Calculated properties

Q: What does DFT-PBEsol give for MgGeO₃ (magnesium metagermanate) [R32]?
A: The static permittivity is 11.
When MgGeO3 (Pbca) is measured, the static permittivity is 6.8 (polycrystal, microwave dielectric measurement).

Task: estimate the DFT-PBEsol result for Sc₃AlN₄ [P6̄m2].
Answer: static permittivity 27

Q: What does DFT-PBE give for HT-lithium cobalt dioxide (remark: doubtful)?
A: The static permittivity is 17.

Q: What does DFT-r2SCAN give for BeO (beryllium monoxide) [P4₂/mnm] ((001) in-plane biaxial strain of +2%, no out-of-plane cell relaxation)?
A: The static permittivity is 7.
As measured, unstrained BeO (P63mc) has a static permittivity of 6.7 (at 1 GHz).

Task: estimate the DFT-PBE result for α-quartz silicon(IV) oxide [P3₂21] (biaxial ε∥ = -0.8%, (0001) plane).
Answer: static permittivity 5
Experimentally, unstrained SiO2 (quartz, P3121) has a static permittivity of 4.6 (at 1 kHz).

Task: estimate the DFT-PBE result for Ga₂Al₃As₅ [I4̄m2] (remark: doubtful).
Answer: static permittivity 14

Task: estimate the DFT-PBEsol result for cristobalite-type germanium(IV) oxide [P4₁2₁2].
Answer: static permittivity 6
When GeO2 (P42/mnm) is measured, the static permittivity is 14.5 (single crystal, in the basal plane, infrared reflectance).

Q: What does DFT-PBEsol give for tetragonal perovskite barium metatitanate (biaxial ε∥ = -2%, (001) plane)?
A: The static permittivity is 69.
Measurements on unstrained BaTiO3 (perovskite, P4mm) find a static permittivity of 1700 (ceramic).

Task: estimate the DFT-PBEsol result for sapphire (aluminum(III) oxide) (at 15 GPa).
Answer: static permittivity 9
Measurements on Al2O3 (α, R-3c) at ambient pressure find a static permittivity of 9.7.

Q: What does DFT (LDA) give for cubic strontium difluoride?
A: The static permittivity is 6.
In the lab, it shows a static permittivity of 6.5 (300 K, at 500 Hz-100 GHz).

Q: What does DFT-PBE give for Y₃GaN₄ [P3m1] (at 8 GPa) (remark: doubtful)?
A: The static permittivity is 17.

Q: What does DFT-PBE give for MgO (magnesium monoxide) [Fm3̄m] ((111) in-plane biaxial strain of +2.4%, no out-of-plane cell relaxation)?
A: The static permittivity is 13.
Measurements on unstrained MgO (Fm-3m) find a static permittivity of 9.8 (at 10 GHz).

Q: What does DFT-PBE give for K₄ZnP₂ [R3̄m] (remark: doubtful)?
A: The static permittivity is 9.

Task: estimate the DFT-PBEsol result for ferroelectric lithium metatantalate.
Answer: static permittivity 40
Experiment gives it a static permittivity of 45 (single crystal).

Task: estimate the DFT-PBEsol result for SnSi₄C₅ [I4̄m2] (remark: doubtful).
Answer: static permittivity 11

Task: estimate the DFT-r2SCAN result for ScGaN₂ [R3̄m].
Answer: static permittivity 44

Q: What does r2SCAN+D3(BJ) give for SnSi7C8 [P3m1]?
A: The static permittivity is 10.

Task: estimate the DFT-PBEsol result for HfZr₃O₈ [P4̄2m].
Answer: static permittivity 54

Q: What does DFT-PBE give for phenacite-type trigermanium tetranitride (uniaxial strain ε = -0.8% along [0001])?
A: The static permittivity is 10.
When Ge3N4 (amorphous) is measured, the static permittivity is 8 (CVD film).

Task: estimate the DFT (LDA) result for BaS (barium monosulfide) [P6₃/mmc] (hexagonal wurtzite as starting point).
Answer: static permittivity 9
Experiment gives BaS (Fm-3m) a static permittivity of 11.3.

Task: estimate the DFT-PBE result for CaMg₂Sb₂ [P3̄m1] (uniaxial strain ε = +2.4% along [11̄00]) (remark: doubtful).
Answer: static permittivity 18

Task: estimate the DFT-PBE result for SnCO₄ [I4̄].
Answer: static permittivity 8

Task: estimate the DFT-PBE result for tetragonal PbTiO3 [P4mm] (+1% biaxial strain in the (001) plane).
Answer: static permittivity 37
Experiment gives unstrained PbTiO3 (P4mm) a static permittivity of 200 (ceramic, approximate).

Task: estimate the BLYP result for KBr (potassium bromide) [F4̄3m].
Answer: static permittivity 4
As measured, KBr (Fm-3m) has a static permittivity of 4.78 (298 K, at 2 MHz).